Simulation summary

[r2SCAN meta-GGA] francium cesium platinum hydride (Fr3CsPt2H4) (space group Amm2), +1.5% isotropic strain within the (100) plane (remark: without LO-TO splitting): highest zone-center phonon frequency = 1969 cm⁻¹
[r2SCAN meta-GGA] TiRuAgPt intermetallic (space group Pmmm): formation energy = -0.3 eV per atom
[r2SCAN meta-GGA] lithium niobite (space group R3m): volume = 10 Å³ per atom [experimental value: LiNbO2 (P63/mmc): volume = 9.66 Å³/atom (diffraction)]
[PET-MAD-S 1.6+D3(BJ) (machine-learned potential)] Rb2PdCl2FBr (space group Amm2) (remark: doubtful: the cell and its end members may not have kept one structure): energy of mixing from Rb2PdF3Br and Rb2PdCl3Br in the Amm2 structure = 12.86 meV/atom